DFT results

When Ga substituting for Zn (next to 8 Y and 6 Zn) in Y6RhZn5 (space group C2/m) (1 in 15) is calculated with r2SCAN, the unit-cell edge length a is 4.995 Å, the unit-cell edge length b is 14.97 Å, the lattice constant c is 7.090 Å, the average distance from the impurity site to the 14 nearest atoms is 3.294 Å and the per-atom volume change ΔV/V0 is 0.070 %.

When Ta₃W₄ (space group #139) is calculated with r2SCAN, the unit-cell edge length a is 3.205 Å, the lattice constant c is 22.74 Å, the crystallographic density Dx is 18.18 g cm⁻³, the average nearest-neighbour interatomic distance is 2.764 Å and the shortest interatomic distance d_min is 2.737 Å.

When wolframite-type MgMoO₄ (space group #13) is calculated with HSE06, the unit-cell edge length a is 4.688 Å, the unit-cell edge length b is 5.694 Å, the lattice constant c is 4.875 Å, the crystallographic density Dx is 4.703 g cm⁻³, the average nearest-neighbour interatomic distance is 1.845 Å and the mean separation ⟨d⟩ between magnesium and its 6 closest neighbors is 2.104 Å.

We ran r2SCAN on a S dopant on an O site (next to 6 Ba) in Ba₃NiO₅ (space group #140) (1 in 20) and found that its unit-cell edge length a is 7.425 Å, its lattice constant c is 11.58 Å, its average distance from the impurity site to the 6 nearest atoms is 2.993 Å and its per-atom volume change ΔV/V0 is 4.209 %.

We ran r2SCAN on HfPdSi (space group #62) and found that its unit-cell edge length a is 6.576 Å, its unit-cell edge length b is 3.865 Å and its lattice constant c is 7.565 Å. Experimentally, HfPdSi (Pnma) has a = 6.57, b = 3.874, c = 7.565 Å (diffraction, on the paper's own axes).

We ran r2SCAN on a La dopant on an Y site in YZnGa₂ (space group #123) (1 in 8) (remark: doubtful: a label or description may not fit the structure that was computed) and found that its unit-cell edge length a is 4.269 Å and its lattice constant c is 4.217 Å.

When FePt₂Pd₂Ni₃ (space group #10) is calculated with r2SCAN, the unit-cell edge length a is 4.690 Å, the unit-cell edge length b is 2.705 Å, the lattice constant c is 8.575 Å, the crystallographic density Dx is 12.95 g cm⁻³, the average nearest-neighbour interatomic distance is 2.613 Å and the β angle of the conventional unit cell is 100.2 °.

When a Ca dopant on a Ba site (10-fold site) in Ba₃SiO₅ (space group #140) (1 in 12) is calculated with r2SCAN, the unit-cell edge length a is 7.360 Å, the lattice constant c is 11.12 Å and the per-atom volume change ΔV/V0 is 0.272 %.